Computed values

Crystal & Symmetry & System & Theory & Remark & Result & expt. \\
\hline
CoRu(001) & Cmcm, no. 63 & 7.8 Å film & MACE-MPA-0 (machine-learned potential) & - & surface energy γ 2.53 J/m^2 & - \\
rutile SnO2 & P42/mnm & - & rigid-ion Morse (force field) & - & atomic volume 12.0 Å³ per atom & volume 11.97 Å³/atom (diffraction) \\
bismuth oxyselenide(101) & I4/mmm, no. 139 & 11.1 Å film & DFT (PBEsol) & - & EA 3.28 eV & - \\
Si3N4 & - & (0001) film, about 7 Å thick, with Sb for the outermost N & DFT (PBEsol) & - & EA 3.74 eV & - \\
ordered W$_{0.5}$Mo$_{0.5}$SSe & Cm, no. 8 & 2D form, 2 layers & DFT-LDA & doubtful & valence band maximum below the vacuum level 5.37 eV & - \\
ordered Si$_{0.5}$Ge$_{1.5}$N$_{2}$O & P1, no. 1 & - & r2SCAN meta-GGA & - & average bond length from Si to its 4 closest atoms 1.703 angstrom & - \\
Li2ZnGe & F-43m & (110) surface, 10.8 Å film & DFT-LDA & - & work function φ 3.19 eV & - \\
Ti3CN2 & Immm & (001) surface, 18.2 Å film & PET-OMat-S (machine-learned potential) & - & surface energy γ 2.47 J/m^2 & - \\
WSiO$_{4}$ & I4$_{1}$md, no. 109 & - & DFT (PBEsol) & - & a-axis lattice constant 6.117 angstrom; cell length c 6.025 angstrom; D$_{calc}$ 8.131 g/cm3; average nearest-neighbor distance ⟨d$_{NN}$⟩ 1.792 angstrom; minimum atomic pair distance r$_{min}$ 1.752 angstrom & - \\
PdAu(11-20) & R-3m, no. 166 & 8.4 Å film & DFT (PBE) & - & calculated band gap E$_{g}$ 0.00 eV & - \\
SrAl$_{4}$ & I4/mmm, no. 139 & indium incorporated on the aluminum sublattice (4-fold site), 1 in 20 & DFT (PBE) & - & density of states within about 0.4 eV of the Fermi energy 0.287 states/eV per atom & - \\
ordered AlP$_{0.75}$Sb$_{0.25}$(11-20) & R3m, no. 160 & 6.0 Å film & DFT (PBEsol) & - & surface energy γ 0.84 J/m^2 & - \\
C40 tantalum disilicide(0001) & - & 10.9 Å film & DFT (PBEsol) & - & work function φ 4.25 eV & TaSi2 (P6222): work function 4.71 eV (298 K) \\
Al2SeS & R3m & sheet, 3 layers & PBE+D3(BJ) & doubtful & EA 4.26 eV & - \\
ordered CoNiAl$_{1.5}$In$_{0.5}$ & I4mm, no. 107 & - & RPBE & doubtful: it includes the strain energy of another functional's geometry & CoNiIn$_{2}$–CoNiAl$_{2}$ mixing energy (P4/mmm endmembers as reference) 51.21 meV per atom & - \\
PdSe2 & Pa-3 & (100) surface, 12.4 Å film & DFT (PBE) & - & average nearest-neighbor distance ⟨d$_{NN}$⟩ 2.480 angstrom; slab thickness d between the centres of the outermost atoms 11.06 angstrom; minimum atomic pair distance r$_{min}$ 2.409 angstrom & - \\
In3GaN4 & P3m1 & S substituting for N (site 2 of 4), 1 in 16 & r2SCAN+rVV10 & - & calculated energy separation between the highest filled and lowest empty states 0.000 eV & - \\
YSc2In2N5 & Imm2 & (010) surface, 9.2 Å film & r2SCAN meta-GGA & - & average nearest-neighbor distance ⟨d$_{NN}$⟩ 2.263 angstrom; slab thickness d between the centres of the outermost atoms 7.153 angstrom; minimum atomic pair distance r$_{min}$ 2.168 angstrom & - \\
RuAl2 & - & (10-10) film, about 15 Å thick ({211} on the underlying cubic axes), with Si for the outermost Al & revPBE & doubtful & density of states within about 0.2 eV of the Fermi energy 0.601 states/eV per atom & - \\
PNbS4 & I-4 & (100) surface, 5.6 Å film & r2SCAN meta-GGA & doubtful: the cells may differ in a second way, such as a distortion that only some of them made, so their differences needn't come from the stated change & calculated band gap E$_{g}$ 1.53 eV & - \\
SrZn$_{2}$As$_{2}$(11-20) & P-3m1, no. 164 & 8.5 Å film & HSE06 hybrid DFT & - & calculated band gap E$_{g}$ 1.47 eV & - \\
GeSb$_{2}$SeTe$_{3}$ & R3m, no. 160 & under -1.5% of biaxial strain in the (0001) plane (on the ordered crystal's own axes) & HSE06 hybrid DFT & - & calculated width of the largest electronic gap close to E$_{F}$ 0.207 eV; calculated energy separation between the highest filled and lowest empty states 0.207 eV & - \\
Co$_{3}$Ni & P4/mmm, no. 123 & - & MEAM (force field) & - & single-crystal elastic constant C44 103.1 GPa; ν$_{VRH}$ 0.308; polycrystalline P-wave velocity 5.973 km/s; polycrystalline transverse sound velocity 3.148 km/s; Debye temperature derived from elastic moduli 470.8 K & - \\
Sr$_{2}$SnS$_{4}$ & Ama2, no. 40 & neutral tin-site vacancy, 28-atom cell & DFT (PBEsol) & - & calculated width of the largest electronic gap close to E$_{F}$ 1.200 eV; calculated energy separation between the highest filled and lowest empty states 1.200 eV & - \\
c-elemental silicon(111) & - & 12.6 Å film, hydrogen-capped & DFT (PBE) & - & EA 3.79 eV & - \\
beta-mercury(II) sulfide(110) & F-43m, no. 216 & 10.4 Å film & HSE06 hybrid DFT & - & calculated band gap E$_{g}$ 1.34 eV & HgS (F-43m): optical gap 0.54 eV (film, absorption edge from transmission and reflection) \\
NiFe & R-3m & (10-10) surface, 5.7 Å film & DFT-LDA & - & work function φ 4.65 eV & - \\
Ga2PAs & P3m1 & - & HSE03 & - & calculated width of the largest electronic gap close to E$_{F}$ 1.552 eV; calculated energy separation between the highest filled and lowest empty states 1.552 eV & Ga2PAs (alloy, F-43m): band gap 2.0 eV (300 K) \\
SnMgO2 & Aem2 & sheet, 2 layers & rev-vdW-DF2 & - & cleavage energy E$_{cl}$ 0.42 J/m^2 & - \\
In$_{2}$AlPAs$_{2}$ & Cm, no. 8 & - & PET-OMAD-S+D3(BJ) (machine-learned potential) & - & formation energy per atom -0.22 eV per atom & - \\
Ag$_{3}$Pt & Pm-3m, no. 221 & - & DFT (PBE) & - & density of states within about 0.4 eV of the Fermi energy 0.297 states/eV per atom; arithmetic mean of the Voigt and Reuss shear moduli 34.24 GPa; VRH Young's modulus 93.44 GPa; ν$_{VRH}$ 0.364; polycrystalline P-wave velocity 3.588 km/s; polycrystalline transverse sound velocity 1.657 km/s & - \\
hcp Ru & P63/mmc & (0001) surface, 8.6 Å film & PET-OMat-S (machine-learned potential) & - & surface energy γ 2.46 J/m^2 & - \\